Simulation summary

Compound, Space group, System, Method, Result, expt.
ScZr2Po6, No. 162, -, r2SCAN+rVV10, formation energy -0.80 eV/atom, -
PaOTe, No. 129, -, r²SCAN, largest atomic moment 0.78 μB; magnetisation 0.17 T; size of the spin polarisation at Fermi level 77 %, -
NdScTe3, No. 15, -, r²SCAN, formation energy -1.51 eV/atom, -
Ti2CuHg, No. 99, -, r²SCAN, volume 16.4 Å³/atom, -
K6Zn2O5, No. 12, -, r²SCAN, magnetic moment 0.00 μB/atom, -
Mg–P center in Al4Ga31In1N36, -, -, "HSE06 with charge correction, and PBE+U band edges corrected to HSE06", level above the valence edge 1.157 eV; luminescence energy 1.87 eV, -
CsHf2N3, No. 194, -, r2SCAN+rVV10, formation energy -1.56 eV/atom, -
orthorhombic GeS, No. 62, (100) slab, band alignment in G0W0 (on r2SCAN's bands), ionisation energy by G0W0 5.58 eV; electron affinity by G0W0 at the most stable face 3.72 eV, "GeS (Pnma): electron affinity 4.11 eV (photoemission ionisation energy minus band gap); GeS (orthorhombic layered, Pnma): ionisation energy 5.74 eV (XPS)"